With DFT-r2SCAN, we obtain for B20 FeSi a volume of 11 Å³/atom.
With DFT-r2SCAN, we obtain for NaLi$_2$Ca$_3$Mg$_3$SbAs$_2$Te$_3$ (space group P4/nmm, No. 129) a volume of 26 Å³/atom.
Calculations on CdBe$_2$Te$_3$ (space group Cmc2$_1$, No. 36) with r2SCAN+rVV10 yield a volume of 26 Å³/atom.
Calculations on Mn5Fe3Si16 (space group Cm) with DFT-r2SCAN yield a volume of 13 Å³/atom.
With DFT-r2SCAN, we obtain for NaLa$_3$In$_2$Se$_8$ (space group Cmc2$_1$, No. 36) a volume of 27 Å³/atom.
With DFT-r2SCAN, we obtain for CdZnTeSe (space group R3m, No. 160) a volume of 29 Å³/atom.
Calculations on CmO2 (space group Fm-3m) with DFT-r2SCAN yield a volume of 13 Å³/atom.
With DFT-PBEsol, we obtain for LiMg$_6$B$_2$ (space group P3m1, No. 156) a volume of 17 Å³/atom.
With DFT-r2SCAN, we obtain for tetragonal Ag2BInTe4 (space group #82) a volume of 29 Å³/atom.
Calculations on zinc-blende LiF (space group F-43m) with r2SCAN+rVV10 yield a volume of 10 Å³/atom. When LiF (Fm-3m) is measured, the volume is 8.17 Å³/atom (diffraction).
Calculations on Cs3NaRe2N6 (space group Cc) with DFT-r2SCAN yield a volume of 23 Å³/atom.
With DFT-r2SCAN, we obtain for Cs$_4$Hg$_3$ZnGa$_4$Te$_{12}$ (space group C2/c, No. 15) a volume of 38 Å³/atom.